Simulation summary

Q: What does r²SCAN+rVV10 give for Cr2NiPt5 (I4/mmm, no. 139)?
A: The calculated bandgap is 0.00 eV.

Q: What does SevenNet-0 (machine-learned potential) give for BaGeIn4Si2 (P4/mmm, no. 123) (remark: without LO-TO splitting)?
A: The highest optical phonon frequency at Γ is 318 cm⁻¹.

Q: What does DFT-HSE06 give for Al4Ce2GaSi (Amm2, no. 38)?
A: The formation enthalpy is -0.51 eV per atom.

Q: What does DFT-PBEsol give for ZnSnSb2 (I-42d) (+3% uniaxial strain along [100], other dimensions held)?
A: The E_strain is 5.618 meV per atom and the stress along the uniaxial loading direction (positive for tension) is 1.982 GPa.

Q: What does DFT-PBEsol give for CoFe3Ta4 (I4/mmm, no. 139)?
A: The V/N is 13.9 Å³/atom.

Task: estimate the rev-vdW-DF2 result for NbReS4 (R3m, no. 160).
Answer: V/N 18.0 Å³/atom

Task: estimate the PET-OMat-S (machine-learned potential) result for CrPt5 (P4/mmm).
Answer: formation enthalpy -0.13 eV per atom

Q: What does SOGGA give for As2S2Se (R-3m) (-0.75% biaxial strain in the (0001) plane)?
A: The conduction-band effective mass is 0.17 m_0.

Task: estimate the r²SCAN+rVV10 result for CrMo2N4Ti (P-3m1, no. 164).
Answer: V/N 9.4 Å³/atom

Q: What does DFT-r2SCAN give for Ni5Rh4Ru (P3m1, no. 156) (+2.25% biaxial strain in the (0001) plane)?
A: The V/N is 12.7 Å³/atom.

Task: estimate the HSE06+D3(BJ) result for 1T-NbS2 (P-3m1).
Answer: near-Fermi-level density of states (DOS, window half-width ≈ 0.2 eV) 0.430 states/eV per atom and average Fermi velocity 5.950 10⁵ m/s

Q: What does sX-LDA give for fcc Ar (Fm-3m, no. 225)?
A: The conduction-band effective mass is 0.56 m_0.
Experiment gives it an electron mass of 0.45 m_e (solid, from Wannier series of methyl iodide impurity, impurity absorption spectra).

Task: estimate the DFT-PBEsol result for Be8Ta3Ti (Fmmm, no. 69).
Answer: bulk modulus B 165 GPa

Task: estimate the DFT-r2SCAN result for Mg3CdZn2S6 (Cm).
Answer: hole conductivity effective mass (directional harmonic mean) 0.719 m_0

Task: estimate the DFT-r2SCAN result for GeHf3O (Cmcm, no. 63) (-1.2% uniaxial strain along [100]).
Answer: V/N 15.9 Å³/atom

Task: estimate the PBEsol+D3(BJ) result for Al3NO7 (R3m).
Answer: V/N 10.2 Å³/atom

Q: What does r²SCAN+D3(BJ) give for C5N4 (R3c, no. 161) (+3% biaxial strain in the (11-20) plane, other dimensions held)?
A: The calculated bandgap is 6.23 eV.

Q: What does OFR2 give for BaSi2 (P6/mmm)?
A: The formation enthalpy is -0.40 eV per atom.
Experiment gives BaSi2 (Pnma) a formation enthalpy of -140 kJ/mol, or -0.484 eV/atom (powder, Knudsen effusion vapour pressures).

Q: What does DFT-HSE06 give for AuH6LiRb2 (I4/mmm, no. 139)?
A: The calculated Eg (direct) is 3.610 eV.

Q: What does DFT-r2SCAN give for ZnSe (P63mc) (started as P63mc (form 1))?
A: The V/N is 22.7 Å³/atom.
As measured, ZnSe (F-43m) has a volume of 22.76 Å³/atom (diffraction).

Task: estimate the DFT-r2SCAN result for AlO8RbSe2 (P-3m1, no. 164) (at 4 GPa).
Answer: V/N 14.2 Å³/atom

Task: estimate the WC result for Cu8Hg (I4/mmm, no. 139).
Answer: near-Fermi-level density of states (DOS, window half-width ≈ 0.2 eV) 0.292 states/eV per atom

Q: What does DFT-PBEsol give for CoPt4Zn (P4/mmm, no. 123)?
A: The formation enthalpy is -0.23 eV per atom.

Task: estimate the DFT-PBEsol result for Cr3Ir (Immm, no. 71).
Answer: near-Fermi-level density of states (DOS, window half-width ≈ 0.2 eV) 1.112 states/eV per atom and average Fermi velocity 2.861 10⁵ m/s

Task: estimate the DFT-HSE06 result for Br6InTi (R-3, no. 148).
Answer: near-Fermi-level density of states (DOS, window half-width ≈ 0.2 eV) 0.249 states/eV per atom

Q: What does PET-OMat-S (machine-learned potential) give for MoTa6 (I4/mmm, no. 139) (-4.5% biaxial strain in the (110) plane, other dimensions held)?
A: The E_strain is 105.5 meV per atom and the average in-plane stress (tensile positive) is -23.57 GPa.

Task: estimate the PET-OMat-S (machine-learned potential) result for Cs3MnCl5 (I4/mcm).
Answer: V/N 37.2 Å³/atom

Q: What does BEEF-vdW give for CaPbMo2O8 (I-4)?
A: The formation enthalpy is -2.28 eV per atom.

Task: estimate the DFT-HSE06 result for Co4CrGa3 (P4/mmm, no. 123) (remark: doubtful).
Answer: formation enthalpy -0.04 eV per atom

Q: What does LAK give for La2PbHfO6 (R3)?
A: The median photon energy hν for optical transitions is 7.582 eV.

Task: estimate the MACE-MPA-0 (machine-learned potential) result for AlB4P5 (Imm2, no. 44).
Answer: Debye temperature from elastic wave velocities 649.2 K

Task: estimate the DFT-PBEsol result for LaO3Ti (P3m1, no. 156) (on the lattice of LaScO3).
Answer: net magnetic moment μ 0.20 μB per atom
When unstrained LaO3Ti (phase not stated) is measured, the saturation moment per atom is 0.0014 μB (4.2 K, weak ferromagnet).